## PbSnSeTe (space group P4/mmm)
TPSS results
calculated energy band gap: 0.00 eV

## gallium(III) phosphide (space group R-3m, no. 166)
DFT-PBEsol results
calculated energy band gap: 0.68 eV
measured: GaP (cubic, F-43m): band gap 2.26 eV (300 K)

## barium titanium oxide (space group P6_3/mmc, no. 194)
DFT-PBEsol results
calculated energy band gap: 1.60 eV
measured: BaTiO3 (tetragonal, P4mm): band gap 3.3 eV

## TaBaSbO6 (space group F-43m, no. 216)
HSE06@PBE results
calculated energy band gap: 4.54 eV

## Al2TlCP (space group P4mm, no. 99)
DFT-HSE06 results
calculated energy band gap: 0.62 eV

## potassium tetrafluoropalladate(II) (space group I4/mmm, no. 139), (001) biaxial strain, ε = -3%
SCAN results
calculated energy band gap: 0.00 eV

## In3GaSe3S (space group P3m1)
rVV10 results
remark: doubtful: the gap is so narrow that the bands may be crossed or inverted
calculated energy band gap: 0.09 eV

## V2PBr (space group Amm2, no. 38), P = 5 GPa
vdW-DF results
calculated energy band gap: 0.00 eV

## PbTi2SnO6 (space group P4/mmm), at 3 GPa
mBJ results
calculated energy band gap: 1.54 eV

## KZn2BO3Cl2 (space group R32), +0.8% biaxial strain in the (0001) plane
HSE06@PBE results
calculated energy band gap: 5.72 eV
measured: unstrained KZn2BO3Cl2 (R32): optical gap 6.39 eV (UV absorption)

## ordered Al0.25Ga0.75Sb (space group P-43m, no. 215), [111] axis strained uniaxially by -1.2%
PBE+D3(BJ) results
remark: doubtful: the gap is so narrow that the bands may be crossed or inverted
calculated energy band gap: 0.07 eV

## sodium niobium oxide (space group R3m, no. 160), [0001] axis strained uniaxially by +1.6%
DFT (LDA) results
calculated energy band gap: 2.39 eV
measured: unstrained NaNbO3 (perovskite, Pbcm): band gap 3.3 eV

## TiV2NbO8 (space group Pmmm), -0.8% uniaxial strain along [100]
DFT (LDA) results
calculated energy band gap: 0.00 eV

## ordered Ga0.75Al0.25Sb0.75As0.25 (space group Amm2, no. 38), (001) biaxial strain, ε = -1.2%
DFT-PBE results
calculated energy band gap: 0.00 eV

## R-phase BFO
DFT-HSE06 results
calculated energy band gap: 3.20 eV

## H3OBr, ultrathin sheet
DFT-HSE06 results
calculated energy band gap: 6.35 eV

## MgS2 (space group R-3m)
DFT-PBEsol results
calculated energy band gap: 0.95 eV

## cobalt monoaluminide (space group Pm-3m, no. 221), in the unit cell of RhAl
DFT (LDA) results
calculated energy band gap: 0.00 eV
measured: unstrained CoAl (Pm-3m): band gap 0 eV (metallic, no gap)

## SbMnO3 (space group P63/mmc)
DFT-PBEsol results
calculated energy band gap: 0.00 eV

## WLuAs3 (space group R-3c, no. 167), P = 4 GPa
DFT-PBEsol results
calculated energy band gap: 0.00 eV

## Ba2TiSnO6 (space group P4/mmm), +1% biaxial strain in the (001) plane, other dimensions held
DFT-PBEsol results
calculated energy band gap: 1.79 eV

## ordered W0.5Mo0.5S2 (space group P-6m2, no. 187), (0001) biaxial strain, ε = +1.5%
HSEsol results
calculated energy band gap: 1.18 eV
measured: unstrained W0.5Mo0.5S2 (alloy, P63/mmc): band gap 1.4 eV (photoluminescence at ambient conditions)

## TaCo2Ti (space group P4/mmm, no. 123), +2.4% [001]/[110] shear strain
DFT-PBE results
calculated energy band gap: 0.00 eV

## HfSSe (space group R3m, no. 160), [1-100] axis strained uniaxially by +2%
DFT-PBE results
calculated energy band gap: 0.31 eV

## ordered MoS1.5Se0.5 (space group P3m1, no. 156), [0001] axis strained uniaxially by -3%
PBE0@PBE results
calculated energy band gap: 1.61 eV
measured: MoS1.5Se0.5 (alloy, P63/mmc): optical gap 1.79 eV (1 layer, photoluminescence)

## ordered Sn0.75Ge0.25S0.25Se1.75, ultrathin sheet
HSE06+D3(BJ) results
calculated energy band gap: 1.18 eV

## Co4Pt2TiNiAl8 (space group Imm2)
DFT-PBE results
calculated energy band gap: 0.00 eV

## Na6PBi (space group P-6m2)
PBEsol0 results
calculated energy band gap: 0.98 eV

## ordered Sn0.5Ge0.5S (space group Cm, no. 8), (001) biaxial strain, ε = -0.75%
DFT (LDA) results
calculated energy band gap: 0.00 eV

## SnCuAg2 (space group Pmm2, no. 25), [010] axis strained uniaxially by +1%
DFT-PBE results
calculated energy band gap: 0.00 eV

## CuNi2Co (space group P-6m2, no. 187)
DFT-r2SCAN results
calculated energy band gap: 0.00 eV

## HfWZr2Si4 (space group Pm, no. 6)
DFT-PBEsol results
calculated energy band gap: 0.00 eV